| compound | symmetry | case | measured | functional | remark | result |
|---|---|---|---|---|---|---|
| Ni3Zn3GaSb | Amm2, orthorhombic | - | - | PET-OMat-S (machine-learned potential) | - | volume 14 Å³/atom |
| FeCo2Ga | Cmmm, orthorhombic | - | FeCo2Ga (Fm-3m): volume = 11.80 Å³/atom (diffraction) | GGA-PBEsol | - | volume 11 Å³/atom |
| CaCuSe2 | P4/mmm | - | - | GGA-PBE | - | calculated band gap 0.0 eV |
| AlSb (aluminium antimonide) | Pmmn, orthorhombic | +1.6% biaxial strain parallel to (100) | unstrained AlSb (F-43m): highest zone-centre phonon = 319 cm⁻¹ (infrared reststrahlen reflectivity) | GGA-PBEsol | without LO-TO splitting | highest zone-center phonon 204 cm-1 |
| WTaGeSi3 | Cm, monoclinic | - | - | r2SCAN meta-GGA | - | formation energy -0.2 eV/atom |
| spinel Y2CdS4 | Fd-3m, cubic | +1.5% biaxial strain parallel to (001) | - | PBE0 | - | calculated band gap 2.8 eV |
| Ba2Lu2Mn4O11 | Cmmm, orthorhombic | - | - | PBE+U | - | volume 13 Å³/atom |
| NaCu3OS | R3m | - | - | GGA-PBE | - | bulk modulus 36 GPa |
| ordered Sc0.5Al0.5N | P4/mmm, tetragonal | - | - | HSEsol | - | calculated band gap 1.7 eV |
| CaPbHfTiO6 | I-4, tetragonal | - | - | GGA-PBE | - | lattice constant a 5.619 Å; lattice constant c 8.144 Å; density 7.358 g/cm³; mean distance to the nearest neighbour 2.109 Å; shortest distance from O to its first shell of neighbours 1.984 Å; longest distance from O to its first shell of neighbours 2.094 Å |
| PbWO5 | I4mm, tetragonal | - | - | LAK | - | calculated smallest direct gap 1.322 eV |
| ordered Zn0.25Cd0.75Se | I-42m, tetragonal | under uniaxial strain of -1.6% in the [110] direction | - | PBE+D3(BJ) | - | energy relative to the unstrained cell 0.571 meV/atom; uniaxial stress, positive in tension -0.500 GPa |
| CsCdI2Br | Pmmm | +2.4% uniaxial strain along [010], other dimensions held | - | HSE06@PBE | - | calculated smallest direct gap 2.260 eV |
| AlBN2 | R3m, rhombohedral | uniaxial strain ∥ [0001]: +1%, transverse dimensions constant | - | GGA-PBEsol | - | energy relative to the unstrained cell 1.621 meV/atom; uniaxial stress, positive in tension 6.586 GPa |
| TiNiSi4 | P2/c, monoclinic | - | - | MACE-MPA-0 (machine-learned potential) | - | volume 13 Å³/atom |
| WMoGeSi3 | Cm | +3% biaxial strain in the (001) plane, other dimensions held | - | PET-MAD-S 1.6 (machine-learned potential) | - | energy relative to the unstrained cell 34.75 meV/atom; mean in-plane stress, positive in tension 12.67 GPa |
| TlI (thallous iodide) | P63/mmc, hexagonal | - | TlI (Cmcm): formation enthalpy = -123.8 kJ/mol (298 K) | rSCAN | doubtful: it includes the strain energy of another functional's geometry | formation energy -0.8 eV/atom |
| Hg2Zn5S6Se | R3m, rhombohedral | -2.25% biaxial strain parallel to (0001) | - | MACE-MPA-0 (machine-learned potential) | - | energy relative to the unstrained cell 7.804 meV/atom; mean in-plane stress, positive in tension -2.552 GPa |
| PbGeSTe | R3m, rhombohedral | - | - | PET-OMat-S (machine-learned potential) | - | elastic constant C44 16.70 GPa; Poisson's ratio (Hill average) 0.271; longitudinal speed of sound in a polycrystal 2.824 km/s; transverse speed of sound in a polycrystal 1.583 km/s; elastic Debye temperature 172.4 K |
| hcp lanthanum metal | P63/mmc, hexagonal | +1.6% biaxial strain parallel to (0001) | unstrained La (Fm-3m): volume = 37.03 Å³/atom (diffraction) | PET-OMat-S (machine-learned potential) | - | volume 38 Å³/atom |
| cubic rubidium lead triiodide | Pm-3m, cubic | - | - | PET-OMAD-S (machine-learned potential) | - | formation energy -1.1 eV/atom |
| ordered Mg0.5Zn0.5O | P3m1, trigonal | - | - | DFT-LDA | doubtful: it includes the strain energy of another functional's geometry | energy relative to the P-3m1 order -1.152 meV/atom |
| ZrTiSn2Se8 | - | 2D slab, in the ZrTiSn2S8 lattice | - | HSE06 hybrid DFT | - | calculated smallest direct gap 0.870 eV |
| ordered Si0.25Ge0.75 | P-4m2, tetragonal | +3.6% biaxial (001) strain at constant perpendicular cell length | - | DFT-LDA | - | energy relative to the unstrained cell 29.61 meV/atom; mean in-plane stress, positive in tension 5.728 GPa |